DFT results

PET-MAD-S 1.6 (machine-learned potential) predicts that the (010) facet of YSc5N6 in Cmmm, #65 (20.4 Å thin film) has a surface energy of 1.60 J/m2.
DFT (PBEsol) predicts that the (10-10) surface of Pd2As in P-62m (17.3 Å film) has a work function of 4.88 eV.
DFT (PBEsol) gives MnCoSb4 in P2/m, #10 a volume of 20.2 Å³/atom.
DFT (PBE) predicts that Ag3AuAs4O12 in C2, #5 has a highest zone-centre vibration of the computed cell of 871.8 cm⁻¹.
PET-OMat-S (machine-learned potential) gives the (11-20) facet of Al2PAs in P3m1, #156 (5.9 Å thin film) a surface energy of 0.74 J/m2.
r2SCAN+rVV10 predicts that ScGe2InTe5 in P3m1 has a volume of 28.8 Å³/atom.
DFT (PBEsol) predicts that CsK3 in P4/mmm, #123 has an energy of formation of 0.01 eV/atom.
DFT (PBE) gives the (11-20) facet of GaAlN2 in P3m1, #156 (4.8 Å thin film) an ionization energy of 5.44 eV.
SevenNet-l3i5 (machine-learned potential) gives the Sr_Ba defect (site 3 of 3) in 6H-Ba4Ta2O9 in P6_3/m, #176 (site fraction 1/8) a substitution energy of -0.63 eV.
DFT (PBE) gives the Ce_La defect in CaC2-type LaC2 (site fraction 1/8) a lattice constant a of 3.929 Å, a lattice constant c of 6.546 Å, a mean distance from the doped site to its 10 nearest neighbours of 2.766 Å and a change in volume per atom of -1.412 %.
HSE06@PBE gives the (001) facet of anatase-type ZrO2 in I4_1/amd, #141 (13.5 Å thin film) an ionization energy of 7.14 eV.
PBEsol+D3(BJ) gives the (0001) facet of In in P6_3/mmc, #194 (5.5 Å thin film) a computed band gap of 0.00 eV. As measured, bulk In (I4/mmm) has a band gap of 0 eV (a metal, no gap).
DFT (PBE) predicts that the O_i (q = 0) defect in GeSe2 in I-42d, #122 (24-atom host supercell, Ge-rich regime) has a defect formation energy of -0.67 eV.
MACE-MPA-0 (machine-learned potential) predicts that Tm4CdHgS8 in F-43m, #216 has a bulk modulus of 61 GPa.
MACE-MPA-0 (machine-learned potential) gives NbTiC2 in P4/mmm, #123 a volume of 10.8 Å³/atom.
r2SCAN+rVV10 predicts that a neutral Sb vacancy (site 3 of 4) in Bi2Sb4Se2Te7 in P1 (30-atom cell, from the pure elements) (remark: doubtful: it includes the strain energy of another functional's geometry) has a defect formation energy of 1.62 eV.
DFT (PBEsol) gives the Si_N defect (site 1 of 4) in AlB5N6 in R3, #146 (site fraction 1/24) a net spin moment of the cell of 0.999 μB and a largest spin moment on one atom of 0.230 μB.
DFT-LDA predicts that a 2D sheet of SnGeSb4Te8 has a lattice constant a of 4.200 Å, a lattice constant b of 7.292 Å and a height between the outermost atoms of 11.00 Å.
vdW-DF-cx predicts that SrCaSnPbO6 in I-4 has a computed band gap of 0.60 eV.
DFT (PBE) gives HfTi2N3 in P-3m1, #164 an elastic constant C33 of 459.6 GPa, an elastic constant C44 of 190.3 GPa, a Poisson's ratio (Hill average) of 0.232, a longitudinal speed of sound in a polycrystal of 7.606 km/s, a transverse speed of sound in a polycrystal of 4.491 km/s and an elastic Debye temperature of 679.7 K.
DFT (PBEsol) predicts that VHfZrNbO8 in I-4, #82 has a computed band gap of 0.00 eV.
PET-OMAD-S (machine-learned potential) predicts that Mg4SnSi3N8 in R3m, #160 has an energy of formation of -0.78 eV/atom.
RPBE gives P substituting for S (next to 2 Mg and 2 Zn) in MgZn3S4 in Pmm2 (under +3% of biaxial strain in the (001) plane, 6.25% P) (remark: doubtful) a net spin moment of the cell of 1 μB.
SevenNet-0 (machine-learned potential) gives the (11-20) facet of TaNbN in P3m1, #156 (6.2 Å thin film) a surface energy of 2.14 J/m2.
DFT (PBE) gives the (010) surface of Ta3CN2 in Amm2 (13.8 Å film) a surface energy of 3.03 J/m2.
r2SCAN meta-GGA gives the V_Ca (q = 0) defect in CsCaBr3 in P6_3/mmc, #194 (simulation box of 30 atoms) (remark: doubtful: the cell's symmetry or starting geometry may have kept it from a lower structure) a largest spin moment on one atom of 0.218 μB.
DFT (PBEsol) gives Ag3Al4 in I4/mmm, #139 a density of states within about 0.4 eV of the Fermi level of 0.313 states/eV per atom.
PET-OMat-S+D3(BJ) (machine-learned potential) gives Sb6STe8 in C2/m, #12 a bulk modulus of 26 GPa.
DFT (PBEsol) gives a 2D sheet of Mo2WSeS5 (remark: doubtful: the cell and its end members may not have kept one structure) an energy of mixing from Mo3SeS5 and W3SeS5 as such sheets of -1.998 meV/atom.
r2SCAN meta-GGA predicts that the (11-20) facet of In2Ga2AlSb5 in R3m, #160 (9.0 Å thin film) has an electron affinity of 3.88 eV.
PBE+D3 gives the (110) facet of CdTe (6.9 Å thin film) (remark: doubtful: it includes the strain energy of another functional's geometry) a surface energy of 0.38 J/m2.
PBE+D3(BJ) predicts that the (010) surface of Ba2AlSb in Amm2 (7.9 Å film) (remark: doubtful: it includes the strain energy of another functional's geometry) has a surface energy of 0.77 J/m2.